Simulation summary

Q: What does BEEF-vdW give for the (100) surface of In$_{4}$AlSb$_{5}$ [I$\bar{4}$m2] (4.6-Å-thick slab) (remark: doubtful: it includes the strain energy of another functional's geometry)?
A: The surface energy is 0.35 J/m².

Task: estimate the HSE06 result for YAgCuIn [F$\bar{4}$3m] (remark: doubtful: it includes the strain energy of another functional's geometry).
Answer: ΔH$_{f}$ -0.41 eV atom⁻¹

Task: estimate the optB86b-vdW+U result for a substitutional Ba impurity at the K site (Ba$_{K}$) (12-fold site) in glaserite-type K$_{3}$ScV$_{2}$O$_{8}$ (with 16.7% barium).
Answer: total magnetic moment per cell 1 μ_B and highest spin moment of any atom 0.374 μ_B

Q: What does r2SCAN give for lithium orthoantimonate [P2/c]?
A: The V/N is 9.4 Å³ per atom.
Measurements on Li3SbO4 (P2/c) find a volume of 9.49 Å³/atom (293 K, diffraction).

Task: estimate the PBEsol result for Fe substituting for Co (site 1 of 2) in Co2AgCu4 [R3m] (12.5% Fe).
Answer: DOS within ~0.4 eV of E$_{F}$ 0.710 states/eV per atom, spin polarization near the Fermi level -51.65 %, total magnetic moment per cell 13.8 μ_B and highest spin moment of any atom 2.722 μ_B

Task: estimate the r2SCAN result for Al$_{16}$P$_{10}$SiAs$_{5}$ [P1] (middle pair) (remark: doubtful).
Answer: defect pairing energy (negative when pairing is favourable) -0.148 eV

Q: What does r2SCAN+SOC give for a substitutional Se impurity at the S site (Se$_{S}$) (site 1 of 4) in In$_{3}$GaS$_{4}$ [P2/m] (site fraction 1/16) (remark: doubtful: it includes the strain energy of another functional's geometry)?
A: The substitution energy is 0.20 eV.

Task: estimate the r2SCAN result for the (110) surface of Sr$_{4}$CaO$_{5}$ [I4/m] (11.3-Å-thick slab).
Answer: IP 3.50 eV

Q: What does LDA give for the (100) surface of In$_{2}$GaTe$_{3}$ [I4/mmm] (6.4-Å-thick slab)?
A: The DOS within ~0.2 eV of E$_{F}$ is 0.352 states/eV per atom.

Task: estimate the MS0 result for a neutral Al vacancy defect (v$_{Al}$) (next to 3 Al and 7 Mg) in BaMg$_{7}$Al$_{5}$ [Cm] (26 atoms/cell).
Answer: DOS within ~0.4 eV of E$_{F}$ 0.373 states/eV per atom

Task: estimate the r2SCAN+SOC result for a substitutional I impurity at the Cl site (I$_{Cl}$) (1-fold site) in potassium hexachloroniobate(IV) [P4/mnc] (site fraction 1/24).
Answer: DOS within ~0.4 eV of E$_{F}$ 0.781 states/eV per atom

Q: What does r2SCAN give for Tl$_{2}$CrF$_{6}$ [P$\bar{3}$m1]?
A: The DOS within ~0.2 eV of E$_{F}$ is 0.519 states/eV per atom, the spin polarization near the Fermi level is 100 % and the highest spin moment of any atom is 1.874 μ_B.

Task: estimate the r2SCAN result for a neutral Rh vacancy defect (v$_{Rh}$) in Mg$_{2}$RhSi [P6$_{3}$/mmc] (32 atoms/cell).
Answer: average outward relaxation of the first-neighbor shell around the defect 0.100 Å and maximum host-atom displacement Δr$_{max}$ 0.100 Å

Task: estimate the r2SCAN result for the (0001) surface of Mg3V2O8 [R-3m] (9.1 Å film).
Answer: electron affinity (EA) 5.61 eV

Q: What does PBEsol give for CaAlSi [I41md]?
A: The DOS within ~0.2 eV of E$_{F}$ is 0.354 states/eV per atom.

Task: estimate the r2SCAN result for a neutral O vacancy defect (v$_{O}$) (site 4 of 9) in BaPb$_{2}$Ti$_{3}$O$_{9}$ [Pm] (pure-element reservoirs, 30-atom supercell).
Answer: E$_{f}$ 6.08 eV